Computed values

compound & space group & case & theory & remark & result & experiment \\
\hline
Ag2HfSO6 & #225 & at 10 GPa & DFT (r2SCAN) & doubtful & directionally averaged hole effective mass (harmonic mean) 3.994 m_e & - \\
orthorhombic perovskite barium titanium oxide & - & - & hybrid DFT (HSE06) & - & electron band mass 0.79 m_e & BaTiO3 (P4mm): electron mass = 6.5 m_e \\
magnesium palladium lead arsenide (Mg6Pd8PbAs) & #10 & - & PET-OMAD-S (machine-learned potential) & - & modulus of rigidity (Hill average) 24.13 GPa; E_VRH 67.24 GPa; VRH Poisson's ratio 0.393; longitudinal wave velocity of the polycrystalline aggregate 4.059 km s⁻¹; polycrystalline shear wave velocity 1.703 km s⁻¹; θD from the mean sound velocity 227.8 K & - \\
iron gold fluoride (FeAu3F7) & #65 & - & OFR2 & doubtful: it includes the strain energy of another functional's geometry & E_f -1.07 eV atom⁻¹ & - \\
intermetallic MnAuCu & #107 & - & DFT-PBEsol & without LO-TO splitting & highest phonon wavenumber at q = 0 (without LO–TO splitting) 223 1/cm & - \\
InB2NAsP & #6 & - & WC & doubtful: the gap is so narrow that the bands may be crossed or inverted & calculated energy band gap 0.08 eV & - \\
intermetallic NbW2Al & #139 & - & DFT-PBEsol & - & electronic density of states near the Fermi level (within about 0.4 eV) 0.875 states/eV per atom & - \\
KIrF6 (potassium hexafluoroiridate(V)) & #166 & - & SevenNet-0 (machine-learned potential) & - & E_f -1.91 eV atom⁻¹ & - \\
intermetallic Fe3Pt4Al & #47 & - & PET-OMat-S (machine-learned potential) & - & compression modulus 216 GPa & - \\
Cu4FeSi2S7 & #5 & - & TASK & not the ground state; doubtful & electron band mass 4.54 m_e & - \\
Cr2OSBr2 & #59 & at 1 GPa & vdW-DF-cx & doubtful: the gap is so narrow that the bands may be crossed or inverted & calculated energy band gap 0.10 eV & - \\
intermetallic MnCoLi2 & #123 & - & hybrid DFT (HSE06) & doubtful: the cell is unstable against strain in DFT & single-crystal elastic constant C11 56.69 GPa; single-crystal elastic constant C12 80.36 GPa; single-crystal elastic constant C13 6.94 GPa; single-crystal elastic constant C33 90.48 GPa; single-crystal elastic constant C44 14.59 GPa & - \\
Tl2SnCl6 (thallium hexachlorostannate) & #225 & +0.75% biaxial strain in the (001) plane & DFT-PBEsol & - & atomic volume 26.9 Å³/atom & unstrained Tl2SnCl6 (Fm-3m): volume = 27.53 Å³/atom (diffraction) \\
titanium tin oxide (Ti3SnO8) & #3 & +0.75% uniaxial strain along [100] & GFN1-xTB (tight binding) & - & electron band mass 2.57 m_e & - \\
cesium potassium oxide (CsKO2) & #15 & - & HLE17 & - & electron band mass 1.01 m_e & - \\
lutetium gallium aluminum phosphide (LuGa2Al4P7) & #44 & - & DFT (r2SCAN) & - & directionally averaged hole effective mass (harmonic mean) 0.528 m_e & - \\